Computed values

PBE gives ScSr<sub>2</sub>TaO<sub>6</sub> (Pmm2) a density of 6.035 g/cc, a mean nearest-neighbour (NN) spacing of 2.134 Å, a lattice parameter along the a axis of 4.069 Å, a unit cell dimension b of 8.229 Å, a unit-cell parameter c of 4.086 Å and a mean bond length between the Sr site and its 6 nearest neighbours of 2.759 Å.
PBE predicts that PbSrZr2O6 (P4/mmm) has a density of 6.514 g/cc, a mean nearest-neighbour (NN) spacing of 2.258 Å, a lattice parameter along the a axis of 4.180 Å, a unit-cell parameter c of 8.365 Å and a smallest separation between any lead atom and another atom of 2.956 Å.
LDA gives CaSi<sub>6</sub> (Cmcm) a density of 2.763 g/cc, a mean nearest-neighbour (NN) spacing of 2.451 Å, a lattice parameter along the a axis of 4.463 Å, a unit cell dimension b of 10.02 Å, a unit-cell parameter c of 11.21 Å and a mean bond length between the Ca site and its 18 nearest neighbours of 3.304 Å. As measured, CaSi6 (Cmcm) has a = 4.495 Å (single-crystal and powder X-ray diffraction, on the paper's own axes).
PBE predicts that TaP (P-6m2) has a density of 11.02 g/cc, a mean nearest-neighbour (NN) spacing of 2.543 Å, a lattice parameter along the a axis of 3.324 Å, a unit-cell parameter c of 3.337 Å and a mean bond length between the Ta site and its 6 nearest neighbours of 2.543 Å. In the lab, TaP (tetragonal, I41md) shows a density of 11.15 g/cm³ (theoretical density).
PBE predicts that LiCa<sub>2</sub>BiO<sub>4</sub> (P4/mmm) has a density of 4.974 g/cc, a mean nearest-neighbour (NN) spacing of 2.243 Å, a lattice parameter along the a axis of 4.285 Å, a unit-cell parameter c of 6.548 Å and a mean bond length between the Bi site and its 4 nearest neighbours of 2.142 Å.
PBE predicts that Mg<sub>5</sub>S<sub>4</sub>Se (R3m) has a density of 2.296 g/cc, a mean nearest-neighbour (NN) spacing of 2.474 Å, a lattice parameter along the a axis of 4.065 Å, a unit-cell parameter c of 49.85 Å and a mean bond length between the Mg site and its 4 nearest neighbours of 2.491 Å.
PBE predicts that beta-NiGa (remark: doubtful) has a density of 8.558 g/cc.
PBEsol predicts that GeHf<sub>5</sub>N<sub>8</sub> (F-43m) has a density of 10.25 g/cc, a mean nearest-neighbour (NN) spacing of 2.038 Å, a lattice parameter along the a axis of 8.872 Å and a first-shell ⟨d⟩ at the Hf site of 2.158 Å.
PBE predicts that Mg<sub>2</sub>SnSiO<sub>6</sub> (Cm) has a density of 4.339 g/cc, a mean nearest-neighbour (NN) spacing of 1.884 Å, a lattice parameter along the a axis of 12.12 Å, a unit cell dimension b of 3.057 Å, a unit-cell parameter c of 6.283 Å and a β angle of the conventional unit cell of 106.6 deg.
PBEsol predicts that InBAl<sub>2</sub>N<sub>4</sub> (P-42m) has a density of 4.786 g/cc, a mean nearest-neighbour (NN) spacing of 1.770 Å, a lattice parameter along the a axis of 4.375 Å, a unit-cell parameter c of 4.271 Å and a mean bond length between the B site and its 4 nearest neighbours of 1.649 Å.
PBE gives Ga<sub>2</sub>AlN<sub>3</sub> (I-4m2) a density of 5.068 g/cc, a mean nearest-neighbour (NN) spacing of 1.938 Å, a lattice parameter along the a axis of 3.185 Å, a unit-cell parameter c of 13.47 Å and a mean bond length between the N site and its 4 nearest neighbours of 1.949 Å.
PBE+D3(BJ) gives 1T-HfS2 (P-3m1) a density of 6.204 g/cc, a mean nearest-neighbour (NN) spacing of 2.542 Å, a lattice parameter along the a axis of 3.607 Å, a unit-cell parameter c of 5.764 Å and a mean bond length between the Hf site and its 6 nearest neighbours of 2.542 Å. As measured, it has a density of 6.03 g/cm³ and a = 3.635, c = 5.837 Å (octahedral coordination).
r²SCAN gives Pd<sub>3</sub>Al<sub>7</sub> (Im-3m) a density of 5.092 g/cc, a mean nearest-neighbour (NN) spacing of 2.554 Å, a lattice parameter along the a axis of 8.719 Å and a first-shell ⟨d⟩ at the Al site of 2.648 Å.
PBEsol predicts that simple cubic BaBiO<sub>3</sub> has a density of 7.882 g/cc, a mean nearest-neighbour (NN) spacing of 2.362 Å, a lattice parameter along the a axis of 4.363 Å and a smallest separation between any bismuth atom and another atom of 2.182 Å. As measured, BaBiO3 (orthorhombic) has a density of 7.88 g/cm³.
PBE+D3(BJ) predicts that NbReS<sub>2</sub>Se<sub>2</sub> (P-6m2) has a density of 7.241 g/cc, a mean nearest-neighbour (NN) spacing of 2.489 Å, a lattice parameter along the a axis of 3.322 Å, a unit-cell parameter c of 12.03 Å and a mean bond length between the Re site and its 6 nearest neighbours of 2.403 Å.
PBEsol gives PbBeSSe (Pmm2) a density of 5.792 g/cc, a mean nearest-neighbour (NN) spacing of 2.408 Å, a lattice parameter along the a axis of 3.740 Å, a unit cell dimension b of 5.221 Å, a unit-cell parameter c of 4.805 Å and a mean bond length between the Be site and its 2 nearest neighbours of 2.055 Å.
PBE gives In<sub>4</sub>BP<sub>4</sub>As (Imm2) a density of 4.709 g/cc, a mean nearest-neighbour (NN) spacing of 2.454 Å, a lattice parameter along the a axis of 3.995 Å, a unit cell dimension b of 3.997 Å, a unit-cell parameter c of 29.54 Å and a mean bond length between the B site and its 4 nearest neighbours of 2.230 Å.
PBE gives Hg2AsBr (P3m1) a density of 6.771 g/cc, a mean nearest-neighbour (NN) spacing of 2.695 Å, a lattice parameter along the a axis of 4.562 Å, a unit-cell parameter c of 7.565 Å and a mean bond length between the Br site and its 4 nearest neighbours of 3.097 Å.
PBEsol gives LaCdGa (P-6m2) a density of 7.299 g/cc, a mean nearest-neighbour (NN) spacing of 2.918 Å, a lattice parameter along the a axis of 4.709 Å, a unit-cell parameter c of 3.804 Å and a mean bond length between the Cd site and its 3 nearest neighbours of 2.718 Å.
PBE gives ZrTiC<sub>2</sub> (Pmmn) a density of 5.809 g/cc, a mean nearest-neighbour (NN) spacing of 2.221 Å, a lattice parameter along the a axis of 3.202 Å, a unit cell dimension b of 4.554 Å, a unit-cell parameter c of 6.396 Å and a mean bond length between the C site and its 9 nearest neighbours of 2.554 Å.
PBE predicts that BaCa<sub>7</sub>Zn<sub>4</sub>S<sub>12</sub> (Pm) has a density of 3.302 g/cc, a mean nearest-neighbour (NN) spacing of 2.526 Å, a lattice parameter along the a axis of 8.302 Å, a unit cell dimension b of 3.946 Å, a unit-cell parameter c of 16.34 Å and a β angle of the conventional unit cell of 90.36 deg.
PBEsol gives Hg<sub>5</sub>S<sub>4</sub>Se (I-4m2) a density of 7.670 g/cc, a mean nearest-neighbour (NN) spacing of 2.563 Å, a lattice parameter along the a axis of 4.206 Å, a unit-cell parameter c of 29.62 Å and a mean bond length between the Hg site and its 4 nearest neighbours of 2.573 Å.
r²SCAN gives GeSiS<sub>2</sub>Se<sub>2</sub> (C2) (ordering with C2 symmetry, 50% of pairs unlike) a density of 3.521 g/cc, a mean nearest-neighbour (NN) spacing of 2.201 Å, a lattice parameter along the a axis of 8.191 Å, a unit cell dimension b of 9.088 Å, a unit-cell parameter c of 8.181 Å and a β angle of the conventional unit cell of 90.00 deg.
PBEsol predicts that MoAl<sub>2</sub>B<sub>2</sub> (Imm2) has a density of 4.602 g/cc, a mean nearest-neighbour (NN) spacing of 2.024 Å, a lattice parameter along the a axis of 3.182 Å, a unit cell dimension b of 7.080 Å, a unit-cell parameter c of 5.495 Å and a mean bond length between the Mo site and its 4 nearest neighbours of 2.301 Å.
PBE gives Sn<sub>2</sub>PbSeTe<sub>2</sub> (P3m1) a density of 6.720 g/cc, a mean nearest-neighbour (NN) spacing of 3.111 Å, a lattice parameter along the a axis of 4.486 Å, a unit-cell parameter c of 11.04 Å and a mean bond length between the Pb site and its 6 nearest neighbours of 3.202 Å.
PBEsol predicts that HLuO2 (Pa-3) has a density of 8.650 g/cc, a mean nearest-neighbour (NN) spacing of 1.474 Å, a lattice parameter along the a axis of 5.425 Å and a mean bond length between the Lu site and its 6 nearest neighbours of 2.242 Å.
PBE predicts that SiAl2 (P-3m1) has a density of 2.896 g/cc, a mean nearest-neighbour (NN) spacing of 2.748 Å, a lattice parameter along the a axis of 2.846 Å, a unit-cell parameter c of 6.706 Å and a mean bond length between the Si site and its 12 nearest neighbours of 2.797 Å.
PBEsol predicts that WAs (P63mc) has a density of 12.75 g/cc, a mean nearest-neighbour (NN) spacing of 2.531 Å, a lattice parameter along the a axis of 2.975 Å, a unit-cell parameter c of 8.797 Å and a mean bond length between the As site and its 4 nearest neighbours of 2.536 Å.
PBEsol gives GeZnO<sub>2</sub> (P3m1) a density of 4.946 g/cc, a mean nearest-neighbour (NN) spacing of 1.985 Å and a lattice parameter along the a axis of 3.222 Å.
PBEsol gives Hf<sub>2</sub>N<sub>2</sub>S (Immm) a density of 8.555 g/cc, a mean nearest-neighbour (NN) spacing of 2.213 Å, a lattice parameter along the a axis of 3.477 Å, a unit cell dimension b of 4.111 Å, a unit-cell parameter c of 11.33 Å and a smallest separation between any hafnium atom and another atom of 2.109 Å.
PBEsol gives CrPt3Si4 (R3) a density of 11.51 g/cc, a mean nearest-neighbour (NN) spacing of 2.463 Å, a lattice parameter along the a axis of 6.827 Å, a unit-cell parameter c of 8.034 Å and a mean bond length between the Pt site and its 13 nearest neighbours of 2.749 Å.
PBEsol gives Mg<sub>2</sub>SSe (R-3m) a density of 3.533 g/cc, a mean nearest-neighbour (NN) spacing of 2.640 Å, a lattice parameter along the a axis of 3.757 Å, a unit-cell parameter c of 18.41 Å and a mean bond length between the Mg site and its 6 nearest neighbours of 2.657 Å.